Q: What does optB88-vdW give for Br1 C2 Y3 (P-3m1) (+1.5% biaxial strain in the (0001) plane) (remark: without LO-TO splitting)?
A: The maximum zone-center phonon frequency (no LO-TO splitting) is 517 cm⁻¹.

Q: What does MACE-MPA-0 (machine-learned potential) give for Co3Cu4Pt (P3m1) (+2.4% biaxial strain in the (0001) plane)?
A: The cell volume per atom is 12.7 Å³ per atom.

Q: What does rSCAN give for ordered AlP0.75As0.25 (Amm2) (+1.2% uniaxial strain along [010])?
A: The cell volume per atom is 21.2 Å³ per atom.

Q: What does PBE+D3(BJ) give for Cl8 I3 Sb1 (P-1) (-0.5% uniaxial strain along [100])?
A: The lattice parameter a is 7.071 Å, the unit cell dimension b is 7.131 Å, the cell parameter along the c axis is 7.703 Å, the D_calc is 3.421 g/cm³, the average nearest-neighbour interatomic distance is 2.448 Å and the minimum distance from I to its nearest neighbors is 2.386 Å.
As measured, Cl8 I3 Sb1 (P-1) has a = 7.09 Å (single crystal, single-crystal X-ray diffraction, on the paper's own axes).

Task: estimate the PET-MAD-S 1.6 (machine-learned potential) result for ordered Cd0.5Zn0.5Se (P-4m2).
Answer: modulus of rigidity (Hill average) 21.22 GPa, Young's modulus (Voigt–Reuss–Hill average) 56.29 GPa, second-order elastic constant C11 86.68 GPa, second-order elastic constant C12 27.45 GPa, second-order elastic constant C13 46.08 GPa and second-order elastic constant C33 74.02 GPa

Q: What does PET-OMat-S (machine-learned potential) give for Fe2 Ni1 Pt1 (Pmmm) (+4.5% biaxial strain in the (010) plane)?
A: The cell volume per atom is 13.1 Å³ per atom.

Task: estimate the PBE result for Cr3 Te4 (C2/m) (-2% biaxial strain in the (010) plane).
Answer: net spin moment 1.42 μB/atom
When unstrained Cr3 Te4 (C2/m) is measured, the saturation moment per atom is 0.857 μB (approximate, printed per Cr atom).

Q: What does PBEsol give for In4AlN5 (C2/m) (remark: doubtful)?
A: The hole effective mass (harmonic mean over directions) is 0.506 m₀.

Q: What does LDA give for scandium orthoaluminate (I4/mcm)?
A: The effective mass of electrons is 1.14 m₀.

Q: What does LDA give for caesium chloride (Pm-3m)?
A: The ε(0) is 7.2.
As measured, CsCl (Pm-3m) has a static permittivity of 7.2.

Q: What does PBE give for spinel Ni3O4?
A: The cell volume per atom is 9.6 Å³ per atom.

Task: estimate the LDA result for Ge3 Pd6 Si3 Ti1 (P3m1) (remark: not the ground state).
Answer: mean density of states in a window of roughly ±0.4 eV centred on EF 0.552 states/eV per atom, spin polarization around the Fermi energy 8.03 % and largest on-site spin moment 0.666 μ_B

Q: What does RPBE give for aluminium arsenide (-1.6% biaxial strain in the (110) plane) (remark: doubtful: the result may have an error that comes from the set-up or the analysis)?
A: The effective mass of electrons is 0.35 m₀.
Experimentally, unstrained AlAs (zincblende, F-43m) has an electron mass of 0.35 m_e (300 K).

Task: estimate the PBE result for 6H-zinc monosulfide (-1.5% uniaxial strain along [0001]) (remark: without LO-TO splitting).
Answer: maximum zone-center phonon frequency (no LO-TO splitting) 330 cm⁻¹
Experimentally, unstrained ZnS (F-43m) has a highest zone-centre phonon of 277.5 cm⁻¹ (16 K, Raman scattering).

Task: estimate the PBE result for cadmium metastannate (C2/m) (remark: doubtful).
Answer: hole effective mass (harmonic mean over directions) 2.080 m₀

Task: estimate the HSE06@PBE result for bismuth(V) fluoride (I4/m).
Answer: calculated band gap 4.08 eV